In the lab, UB2 (P6/mmm) shows a formation enthalpy of -39.3 kcal/mol (298 K).
Q: What does DFT (LDA) give for UB2 in P6/mmm?
A: The formation energy is -0.56 eV per atom.

In the lab, Cu3Au (Pm-3m) shows a formation enthalpy of -29 kJ/mol (320 K).
Q: What does RPBE give for auricupride (Cu3Au)?
A: The formation energy is -0.04 eV per atom.

Task: estimate the DFT (r2SCAN) result for LuFe2O4 in R-3m.
Answer: formation energy -2.35 eV per atom

In experiments on TiMn2 (P63/mmc), the formation enthalpy is -0.3 eV per atom (give or take 0.023, at 298 K, by drop calorimetry).
Task: estimate the DFT (r2SCAN) result for TiMn2 Laves phase.
Answer: formation energy -0.13 eV per atom

Task: estimate the vdW-DF3-opt2 result for orthorhombic samarium chromite.
Answer: formation energy -2.99 eV per atom

Q: What does hybrid DFT (HSE06) give for jeppeite (potassium hexatitanate)?
A: The formation energy is -3.07 eV per atom.

Experimentally, AlI3 (P21/c) has a formation enthalpy of -74 kcal/mol (298 K).
Task: estimate the PET-OMat (a learned potential that was trained on PBE), at its own relaxed structure and not DFT's result for AlI3 in P21/c.
Answer: formation energy -0.67 eV per atom

Task: estimate the r²SCAN+D4 result for AuTeI in P21/c.
Answer: formation energy -0.14 eV per atom

Experiment gives YF3 (Pnma) a formation enthalpy of -1718.8 kJ/mol (298 K).
Task: estimate the RPA result for orthorhombic YF3 in Pnma (on the r2SCAN structure).
Answer: formation energy -4.41 eV per atom

Q: What does PBE0 give for Ca4Al6WO16 in I-43m?
A: The formation energy is -3.04 eV per atom.

Task: estimate the vdW-DF2 result for Cs2W3O9(TeO3) in P63.
Answer: formation energy -2.33 eV per atom

Experiment gives Mn3Al2Si3O12 (Ia-3d) a formation enthalpy of -5686.9 kJ/mol, or -2.947 eV/atom (spessartine, 298 K).
Task: estimate the BLYP result for spessartine garnet Mn3Al2Si3O12.
Answer: formation energy -2.50 eV per atom